Calculated properties

formula & space group & case & experimental value & functional & remark & result \\
\hline
MnFe$_{3}$Co$_{2}$Ni$_{2}$ & Amm2, no. 38 & at a pressure of 5 GPa & - & r²SCAN & - & magnetic moment 2.0 μB/atom \\
CrB-type scandium monosilicide & - & under biaxial strain of +3% in the (100) plane & unstrained ScSi (Cmcm): band gap = 0 eV (metallic, no gap) & WC & - & calculated energy gap 0.0 eV \\
Zr$_{5}$Te$_{4}$ & I4/m, no. 87 & under biaxial strain of +1.6% in the (001) plane, other dimensions fixed & - & vdW-DF-C09 & - & density of states within about 0.2 eV of the Fermi energy 0.666 states/eV per atom \\
Ba$_{2}$SbAsO$_{6}$ & Cm, no. 8 & - & - & rSCAN & doubtful: it includes the strain energy of another functional's geometry & E$_{form}$ -2.2 eV/atom \\
Pb$_{4}$Zn$_{2}$Se$_{5}$Te & P3m1, no. 156 & keeping the Cd$_{4}$Zn$_{2}$Se$_{5}$Te lattice & - & HSE06 & - & calculated energy gap 0.4 eV \\
CsNaVF$_{2}$Br$_{4}$ & I$\bar{4}$m2, no. 119 & - & - & HSE06 & - & calculated energy gap 2.6 eV \\
Co$_4$Ir$_2$MoW & Amm2 & +0.5% biaxial strain in the (001) plane & - & PBEsol & - & lattice constant a 4.162 Å; unit cell dimension b 5.289 Å; c lattice constant 9.028 Å; ρ 15.04 g/cc; mean nearest-neighbour distance 2.544 Å; minimum distance from Ir to its nearest neighbors 2.554 Å \\
Hf2ZrSiSe8 & P-42m & - & - & r²SCAN & - & median optical transition energy 3.495 eV \\
Rb$_{2}$PbHfSe$_{4}$ & P2/m, no. 10 & - & - & PBEsol & - & minimum optical phonon frequency ω$_{min}$ at the Γ point (imaginary modes negative) 40.48 cm^-1 \\
HfZrVSe6 & R3 & - & - & r²SCAN+D3(BJ) & - & V/N 23 A^3/atom \\
TiTa$_{5}$Al$_{2}$ & P$\bar{4}$m2, no. 115 & keeping the TiMo$_{5}$Al$_{2}$ lattice & - & PBEsol & - & density of states within about 0.2 eV of the Fermi energy 1.203 states/eV per atom \\
C$_{20}$H$_{10}$N$_{2}$ & P$\bar{1}$, no. 2 & at a pressure of 6 GPa & C20H10N2 (P-1) at ambient pressure: volume = 10.24 Å³/atom (100 K, diffraction) & HSE06+D3 & doubtful: the cell isn't fully relaxed & V/N 8 A^3/atom \\
H2Ca2O3 & P-3m1 & -0.8% uniaxial strain along [11-20] & - & HLE17 & doubtful & reciprocal of the direction-averaged inverse hole effective mass 2.075 m_0 \\
MnPt$_{3}$ & P4/mmm, no. 123 & under biaxial strain of +2.4% in the (001) plane & unstrained MnPt3 (Cu3Au type, Pm-3m): ordered moment = 3.6 μB (for Mn, 77 K, neutron diffraction and magnetization) & v2-sregTM & - & density of states within about 0.4 eV of the Fermi energy 0.873 states/eV per atom; largest on-site spin moment 3.488 μB \\
PbAu$_{2}$SiS$_{4}$ & I222, no. 23 & - & - & PBEsol & doubtful: it relaxed to a cell whose proportions differ from the given one's by over 8% & reciprocal of the direction-averaged inverse hole effective mass 0.442 m_0 \\
Ir$_{3}$Au & P4/mmm, no. 123 & - & - & r²SCAN & - & density of states within about 0.2 eV of the Fermi energy 0.774 states/eV per atom; mean Fermi velocity ⟨v$_{F}$⟩ 5.417 10⁵ m/s \\